First-principles data

AlGa₂N₃ (I4̄m2) by PET-MAD-S 1.6 (machine-learned potential) → volume 11.1 Å³/atom
rocksalt lanthanum monosulfide, biaxial ε∥ = +2%, (001) plane by r2SCAN → resistivity from phonons at 300 K (in the basal plane) 21.68 μΩ cm, resistivity from phonons at 300 K (along c) 18.14 μΩ cm, electron-phonon coupling constant λ 0.464, electrons' mean free path at 300 K 5.987 nm [expt.: unstrained LaS (NaCl type, Fm-3m): resistivity 30 μΩ cm; unstrained LaS (cubic, Fm-3m): resistivity 25 μΩ cm]
cadmium sulfide (P6₃/mmc) by PET-MAD-S 1.6 (machine-learned potential) → energy relative to the zinc blende structure 110.6 meV/atom
W₂Mo (I4/mmm), fixed NbW₂ cell by r2SCAN (remark: without LO-TO splitting) → highest zone-center phonon 240 cm-1
Sr₄SeS₃ (Pm3̄m) by PBEsol → electron effective mass 0.39 m_e
delafossite CuLaO₂ (R3̄m) by PBEsol → volume 17.7 Å³/atom [expt.: volume 18.10 Å³/atom (diffraction)]
α-Sn (Fd-3m), +3% biaxial strain in the (001) plane, other dimensions held by GFN1-xTB (tight binding) → lowest optical phonon at the zone centre (negative if imaginary) 197.7 cm⁻¹
hexagonal diamond silicon (P6₃/mmc), biaxial ε∥ = +2%, (0001) plane by r2SCAN → strain normal to the (0001) plane -0.563 %
SrIr2 (Fd-3m) by PBEsol → density of states within about 0.2 eV of the Fermi level 1.017 states/eV per atom, shear modulus (Hill average) 58.26 GPa, Young's modulus (Hill average) 156.7 GPa, elastic constant C11 234.2 GPa, elastic constant C12 135.0 GPa, elastic constant C44 64.86 GPa
hcp yttrium by r2SCAN (remark: without LO-TO splitting) → highest zone-center phonon 158 cm-1
half-Heusler CoNbSb by LDA → volume 16.8 Å³/atom
AlNaSi (P4/nmm), under 2 GPa pressure by PET-OMAD-S (machine-learned potential) → volume 19.6 Å³/atom [expt.: AlNaSi (P4/nmm) at ambient pressure: volume 21.03 Å³/atom (diffraction)]
AlB2-type TiB2 (P6/mmm), -4.5% biaxial strain in the (0001) plane, other dimensions held by PBE → density of states within about 0.2 eV of the Fermi level 0.112 states/eV per atom
NiAl5 (P4/mmm) by EAM (force field) → volume 15.8 Å³/atom
W₃SnO₈ (Immm) by PBE → volume 11.9 Å³/atom
Al₃BN₂P₂ (P4̄m2), uniaxial ε_[001] = +2.4%, ε⊥ = 0 by PBEsol (remark: doubtful: the gap is so narrow that the bands may be crossed or inverted) → theoretical band gap 0.10 eV